| Compound | Space group | Case | Theory | Magnetic moment [μB/atom] | observed |
|---|---|---|---|---|---|
| VTiNbTaO₈ | #8 | - | LDA | 0.20 | - |
| Ni₆PtFe | #123 | - | LDA | 0.84 | - |
| Ni | Fm-3m | - | LAK | 0.79 | saturation moment per atom = 0.604 μB (fcc, 0 K) |
| TaCo2 | Fd-3m | +1% biaxial strain in the (111) plane | LDA | 0.16 | - |
| SrMn₂SbBi | #156 | - | r²SCAN | 0.00 | - |
| α-MnAs | - | - | GGA-PBE | 1.45 | saturation moment per atom = 1.7 μB (hexagonal NiAs-type, single crystal, 0 K, magnetization) |
| Co₂Ge | #62 | - | LDA (VWN) | 0.18 | - |
| CoCrBe₂ | #225 | - | GGA-PBE | 0.68 | - |
| Fe2CoAl | P4/mmm | - | revPBE | 1.49 | - |
| Co₃Zr₂Ge | #194 | - | GGA-PBE | 0.00 | - |
| FeNi | Pm-3m | - | AM05 | 1.73 | Fe0.5Ni0.5 (alloy, Fm-3m): saturation moment per atom = 1.65 μB (magnetisation) |
| MnCsGeO₄ | #33 | - | r²SCAN | 0.57 | - |